CaCdSbI (No. 25), P = 1 GPa by DFT (PBE) → atomic volume 42 A^3/atom
Fe$_2$Co$_5$ (No. 139), -1.5% isotropic strain within the (001) plane by EAM (force field) → atomic volume 11 A^3/atom
Sr$_2$SbNbTe$_6$ (No. 164) by MACE-MPA-0 (machine-learned potential) → atomic volume 35 A^3/atom
SrTi$_2$GeO$_6$ (No. 123) by PET-OMat-S (machine-learned potential) → atomic volume 12 A^3/atom
Sr$_3$V$_2$O$_8$ (strontium orthovanadate) (No. 166) by r2SCAN meta-GGA → atomic volume 14 A^3/atom [experiment: volume 14.10 Å³/atom (diffraction)]
MoSn (No. 186) by WC → atomic volume 22 A^3/atom
Ag$_2$Se (disilver selenide) (No. 139) by DFT (PBEsol) → atomic volume 21 A^3/atom [experiment: Ag2Se (P212121): volume 19.80 Å³/atom (diffraction)]
YCd$_4$PO$_4$ (No. 123), +0.8% isotropic strain within the (001) plane by DFT-LDA → atomic volume 16 A^3/atom
ScInAl$_2$O$_6$ (No. 164), P = 9 GPa by PET-MAD-S 1.6 (machine-learned potential) → atomic volume 10 A^3/atom
AgTlSn$_2$As$_4$ (No. 82), P = 3 GPa by DFT (PBE) → atomic volume 28 A^3/atom
In4C2Ge (R3m) by DFT-LDA → atomic volume 20 A^3/atom
YGaN$_2$ (No. 156) by DFT (PBE) → atomic volume 15 A^3/atom